Calculated properties

compound, space group, case, observed, method, remark, result
Fe3PdPt3Ni2, Cm, -, -, OFR2, doubtful: it includes the strain energy of another functional's geometry, energy of mixing from Fe3Pt4Ni2 and Fe3Pd4Ni2 in the C2/m structure 1.16 meV/atom
In5P2As2Sb, Cm, -, -, r²SCAN, -, calculated band gap 0.16 eV
Ni3CuAl3, R3m, "(11-20) surface, 4.0 Å film", -, PBEsol+DMFT, -, largest lasting moment of a d shell in the paramagnet 0.584 μB; largest instantaneous moment of a d shell 1.024 μB; mass enhancement of the quasiparticles 2.275
chalcopyrite zinc silicon diphosphide, I-42d, "Br_{P}, 1 in every 16 substituted", -, PBEsol+D3, doubtful: it includes the strain energy of another functional's geometry, substitution energy 1.55 eV
Ba3Ag4Sn2, C2/m, -, -, PBEsol, -, energy of formation -0.38 eV/atom
NbTi2SiC4, P3m1, "Ge_{C} (next to 3 Si and 1 Ti), 1 in every 16 substituted", -, SOGGA, -, density of states within about 0.4 eV of the Fermi level 0.342 states/eV per atom
Sn4PbGe3Se2Te6, Pm, -, -, r²SCAN, doubtful: it includes the strain energy of another functional's geometry, energy of formation -0.22 eV/atom
CaMn4Al8, I4/mmm, "Ni_{Mn}, x_Ni = 12.5%", -, PBEsol, -, density of states within about 0.4 eV of the Fermi level 0.728 states/eV per atom; spin polarisation near the Fermi level -7.14 %; net spin moment of the cell 12.69 μB; largest spin moment on one atom 2.054 μB
Ag3NO3Se, R3c, -, -, RS-DDH, -, calculated widest gap near the Fermi level 2.166 eV; calculated gap between filled and empty levels 2.166 eV
TiNb3S6, P6322, "P substituting for S, 1 in 24", -, PBEsol+DMFT, -, largest lasting moment of a d shell in the paramagnet 1.030 μB; largest instantaneous moment of a d shell 1.676 μB
BiMnO3, Pnma, "(100) surface, 11.2 Å film", -, HISS, doubtful: this k-mesh is coarse for a metal, electron affinity 4.19 eV
Cs4Au2AsSb, Amm2, "neutral Au_{Sb}, supercell of 32 atoms", -, HSE06, -, mean outward shift of the defect site's first shell of neighbours 0.362 Å; largest shift of a host atom 0.489 Å
γ-silver sulfoiodide, -, -, "a = 6.883, c = 8.43 Å (diffraction)", r²SCAN, -, lattice constant a 6.918 Å; lattice constant c 8.551 Å
Ti2Mn2Ir2AlGe, P-4m2, "neutral Vac_{Ge}, supercell of 32 atoms", -, PBEsol, -, density of states within about 0.4 eV of the Fermi level 0.659 states/eV per atom; spin polarisation near the Fermi level -49.52 %; net spin moment of the cell 7.597 μB; largest spin moment on one atom 2.098 μB
Rb2CaThSe4, P2/m, "Ce_{Th}, 1 in every 4 substituted", -, HSE06, -, calculated widest gap near the Fermi level 2.021 eV; calculated gap between filled and empty levels 2.021 eV
Cd2SeTe, Pm, "neutral Cu_{i}, pure-element reservoirs, 24-atom supercell", -, PBEsol, -, defect formation energy 1.58 eV
YGa2AlN4, Pmm2, "neutral Vac_{Ga}, pure-element reservoirs, 32-atom supercell", -, MACE-MPA-0 (machine-learned potential), -, defect formation energy 5.45 eV
BiSbSe3, Cm, -, -, N12, doubtful: it includes the strain energy of another functional's geometry, energy of mixing from Bi2Se3 and Sb2Se3 in the P-3m1 structure -2.496 meV/atom
Sc2Ru12P7, P-6, -, -, v2-sregTM, -, density of states within about 0.4 eV of the Fermi level 0.520 states/eV per atom
CaAgGe2, Pnma, "Hf substituting for Ca, 1 in 8", -, HSE06, -, density of states within about 0.4 eV of the Fermi level 0.197 states/eV per atom
Mg2CdZnO4, Pm, "neutral Vac_{O} (site 1 of 8), pure-element reservoirs, 64-atom supercell", -, r²SCAN, -, defect formation energy 3.06 eV
2H-copper aluminum dioxide, P63/mmc, "Se_{Al}, 1 in every 8 substituted", -, PBEsol, doubtful, net spin moment of the cell 0.250 μB; largest spin moment on one atom 0.089 μB
CsVS2(001) slab, C2/c, slab thickness = 10.3 Å, -, r²SCAN, -, largest spin moment on one atom 2.053 μB
ScCu4In, F-43m, "Ag_{Cu}, 1 in every 16 substituted", -, MACE-MPA-0 (machine-learned potential), -, substitution energy 0.39 eV
Ag2ZnIn2S5(010) slab, Cm, slab thickness = 7.9 Å, -, optPBE-vdW, -, ionization energy 5.79 eV
Ti4GaS8, F-43m, "Br_{S} (3-fold site), x_Br = 3.12%", -, PBEsol+DMFT, -, largest lasting moment of a d shell in the paramagnet 0.378 μB; largest instantaneous moment of a d shell 1.546 μB
AlAsSe3, C2/m, "neutral Se vacancy (next to 2 Al and 1 As), 30-atom cell, from the pure elements", -, N12, doubtful: it includes the strain energy of another functional's geometry, defect formation energy 1.78 eV
CoNi8, I4/mmm, "Li substituting for Ni (next to 1 Co and 11 Ni), 1 in 24", -, r²SCAN, -, substitution energy 0.34 eV
BaLa2FeS5, I4/mcm, "neutral Vac_{Ba}, supercell of 36 atoms", -, r²SCAN+rVV10, -, net spin moment of the cell 18 μB; largest spin moment on one atom 3.493 μB
Mg4Bi3, I-43d, "neutral Mg_{Bi}, supercell of 28 atoms", -, PBEsol, -, density of states within about 0.4 eV of the Fermi level 0.355 states/eV per atom
MgZn4Se4Te(010) slab, Cm, slab thickness = 4.1 Å, -, r²SCAN, -, electron affinity 3.00 eV
K4Sr3CdBi4, I-42m, -, -, PBEsol, -, shear modulus (Hill average) 7.24 GPa; Young's modulus (Hill average) 18.72 GPa; highest zone-centre vibration of the computed cell 149.3 cm⁻¹; energy of mixing from KSrBi and KCdBi in the P4/nmm structure -4.159 meV/atom; Poisson's ratio (Hill average) 0.292; longitudinal speed of sound in a polycrystal 2.326 km/s